Computed values

In₂Al (space group C2/c) | BLYP (remark: doubtful) | density of electronic states g(E) within roughly 0.4 eV on either side of the Fermi level 0.406 states/eV per atom
Au₃Ag₂In₄ (space group P3m1), neutral antisite In on the Ag sublattice (10-fold site), 36 atoms per supercell | rMS-RPBEl | density of electronic states g(E) within roughly 0.4 eV on either side of the Fermi level 0.339 states/eV per atom
Ta₃Mo₃Si₈ (space group Amm2) | rMS-RPBEl | density of electronic states g(E) within roughly 0.4 eV on either side of the Fermi level 0.313 states/eV per atom
Sc₄Hf₃ZrN₈ (space group R3̄m), neutral antisite Zr on the Hf sublattice, relative to the pure elements, supercell of 32 atoms | PET-OMAD-S (machine-learned potential) | E_form 0.09 eV
ScO₂ (space group C2/m), Mg replacing Sc, 1/8 substitution | WC (remark: doubtful: it includes the strain energy of another functional's geometry) | substitutional energy 4.43 eV
Co₄Pd₃Mn₂ (space group C2/m) | DFT (PBEsol) | density of electronic states g(E) within roughly 0.4 eV on either side of the Fermi level 1.174 states/eV per atom | spin polarization near the Fermi level -30.02 % | highest spin magnetic moment among all atomic sites 3.331 μ_B
LaPdSi (space group P2₁3), Sr replacing La, 1/8 substitution | DFT (PBEsol) | substitutional energy 0.54 eV
CdHg2Te3 (space group Pmm2), neutral Hg vacancy (site 3 of 3), 24-atom cell, from the pure elements | MACE-MPA-0 (machine-learned potential) | E_form 1.04 eV
Mn5B2Ge (space group Fmmm), neutral B-on-Ge antisite, 32-atom cell, from the pure elements | vdW-DF-cx (remark: doubtful: it includes the strain energy of another functional's geometry) | E_form -0.86 eV
Zr₃GeO₈ (space group I4̄2m), Mo replacing Ge, 1/4 substitution | DFT (PBEsol) | calculated max. energy gap near E_F 2.323 eV | calculated E_gap (HOMO-LUMO) 0.972 eV
Cd4ZnSe3S2 (space group C2) | Stillinger-Weber (force field) | bulk elastic modulus 61 GPa
HfSn₂S₄Se₂ (space group C2/m), two-dimensional (2D) nanosheet, 2-layer-thick film | HSE12s | calculated E_g^dir 1.630 eV | harmonic average of the effective mass of holes over crystal directions 0.260 m_e
TaW₂Mo₅ (space group I4/mmm), neutral antisite W on the Ta sublattice, relative to the pure elements, supercell of 32 atoms | r2SCAN meta-GGA | E_form 0.55 eV
(100)-oriented Co₂Ge₃O₈ surface (space group C2/m), slab thickness = 9.5 Å | HSE06 hybrid DFT | highest spin magnetic moment among all atomic sites 2.661 μ_B
Al₂S₂Se (space group C2/m), two-dimensional (2D) nanosheet, 2-layer-thick film | rVV10 | E_vac − E_CBM 3.83 eV
Hf2CrRh (space group P4/mmm) | r2SCAN meta-GGA | net magnetic moment μ 0.25 μB/atom
MoRh₄Pt₄ (space group I4/mmm), neutral antisite Rh on the Pt sublattice, 27 atoms per supercell | r2SCAN meta-GGA | average outward breathing displacement of the defect's nearest neighbours -0.019 Å | maximum displacement of a host atom from its unrelaxed position 0.038 Å
Li₄Si₂Se₃S₃ (space group P1) | PET-OMAD-S (machine-learned potential) | formation energy from the elements -0.97 eV atom⁻¹
(100)-oriented Co₂Pd₂Ni₅ surface (space group C2/m), slab thickness = 5.1 Å | DFT (PBEsol) | density of electronic states g(E) within roughly 0.2 eV on either side of the Fermi level 1.656 states/eV per atom | spin polarization near the Fermi level -79.51 % | highest spin magnetic moment among all atomic sites 2.092 μ_B
γ-CuMoO4 (space group P-1) | M08-SO (remark: doubtful) | highest spin magnetic moment among all atomic sites 0.834 μ_B
(101̄1)-oriented FeNi₆ surface (space group R3̄), slab thickness = 12.3 Å | HSE06 hybrid DFT | calculated energy gap 0.00 eV
HgGa₂Te₂Se₂ (space group P1) | HSE06 hybrid DFT | volume 29.6 Å3/atom
ordered MoSe₁.₅Te₀.₅ (space group R3m), neutral missing Se atom (site 3 of 3), relative to the pure elements, supercell of 24 atoms | r²SCAN+rVV10 | E_form 3.45 eV
(112̄0)-oriented Sc₄Pt₂CuZn surface (space group R3̄m), slab thickness = 6.9 Å | r2SCAN meta-GGA | surface energy γ 1.36 J m⁻²
VSn₃S₆Se₂ (space group Cm) | CAM-B3LYP | highest spin magnetic moment among all atomic sites 1.145 μ_B
Bi2Si3O9 (space group P63/m), W substituting for Si, 1 in 6 | DD-RSH-CAM | calculated E_gap (HOMO-LUMO) 4.025 eV | total spin moment per cell 2 μ_B | highest spin magnetic moment among all atomic sites 1.005 μ_B
La₂OSe₂ (space group Cmcm) | DFT-LDA | volume 23.4 Å3/atom
NpO2 (space group Fm-3m), (110) surface, 9.4 Å film | HSEsol | calculated energy gap 2.07 eV; vs experimental value: NpO2 (Fm-3m): band gap = 2.85 eV (film, 295 K, optical absorption)
Cs₂LiMnH₆ (space group P3̄m1) | DFT (PBEsol) | bulk elastic modulus 18 GPa
BaCaCuN (space group Cmcm) | PET-OMat-S (machine-learned potential) | θ_D from the mean sound velocity 262.3 K
RbSnCl2I (space group P-1) | r2SCAN meta-GGA | formation energy from the elements -1.47 eV atom⁻¹
In₇GaP₇As (space group Pm) | DD-r²SCANH | calculated max. energy gap near E_F 1.397 eV | calculated E_gap (HOMO-LUMO) 1.397 eV